Within DFT (r2SCAN), MoMn3Pt12 (P4/mmm, No. 123) is found to have a volume of 15 Å³/atom.

TmPt2Si2 (I4/mmm) was studied in DFT (r2SCAN), where its volume equals 17 Å³/atom. Experiment gives it a volume of 16.73 Å³/atom (diffraction).

La2AgGa7 (P4mm, No. 99) was studied in DFT (r2SCAN), where its volume equals 21 Å³/atom.

Within r2SCAN+rVV10, Rb2SnSb (Pbcm, No. 57) is found to have a volume of 38 Å³/atom.

CaSn2Br6 (C2/m) was studied in r2SCAN+rVV10, where its volume equals 31 Å³/atom.

Within DFT (r2SCAN), Ca3Zn2Sn (Cmmm, No. 65) is found to have a volume of 26 Å³/atom.

Within DFT (r2SCAN), Ta6MoFe5 (Cmmm) is found to have a volume of 15 Å³/atom.

Within r2SCAN+rVV10, Y4SnPSe2 (P2/m, No. 10) is found to have a volume of 25 Å³/atom.

Within DFT (r2SCAN), Ca5AuIn4 (P4/mmm, No. 123) is found to have a volume of 27 Å³/atom.

FrPd2Sb (Pmmn, No. 59) was studied in r2SCAN+rVV10, where its volume equals 29 Å³/atom.

Pd3Ge4 (R-3m, No. 166) was studied in DFT (r2SCAN), where its volume equals 17 Å³/atom.

Rb3CeNd2Se6 (C2/m, No. 12) was studied in r2SCAN+rVV10, where its volume equals 32 Å³/atom.

Within DFT (r2SCAN), Sr2InHfO6 (P21/c) is found to have a volume of 14 Å³/atom.

CaZrBi (P4/nmm) was studied in r2SCAN+rVV10, where its volume equals 28 Å³/atom.

Within r2SCAN+rVV10, PbHfCl6 (P-31c, No. 163) is found to have a volume of 30 Å³/atom.

Dy3SbO3 (C2/m) was studied in DFT (r2SCAN), where its volume equals 18 Å³/atom.

K6NbAs3O (P213, No. 198) was studied in r2SCAN+rVV10, where its volume equals 30 Å³/atom. Measurements on it find a volume of 30.59 Å³/atom (293 K, diffraction).

Ti2CoCu (P4/mmm, No. 123) was studied in DFT (r2SCAN), where its volume equals 14 Å³/atom.

Within DFT (r2SCAN), Sn5(PO4)6 (R-3, No. 148) is found to have a volume of 13 Å³/atom.

Within DFT (r2SCAN), InGa8 (I4/mmm, No. 139) is found to have a volume of 19 Å³/atom.

Within r2SCAN+rVV10, K3Pu3SbSe8 (R-3m, No. 166) is found to have a volume of 31 Å³/atom.

Within r2SCAN+rVV10, PtSeBr2 (P-1) is found to have a volume of 26 Å³/atom.

BaPdPtBi2 (P21/m) was studied in r2SCAN+rVV10, where its volume equals 26 Å³/atom.

NaZn3(H2AsO4)(AsO4)2 (C2/c, No. 15) was studied in DFT (r2SCAN), where its volume equals 11 Å³/atom.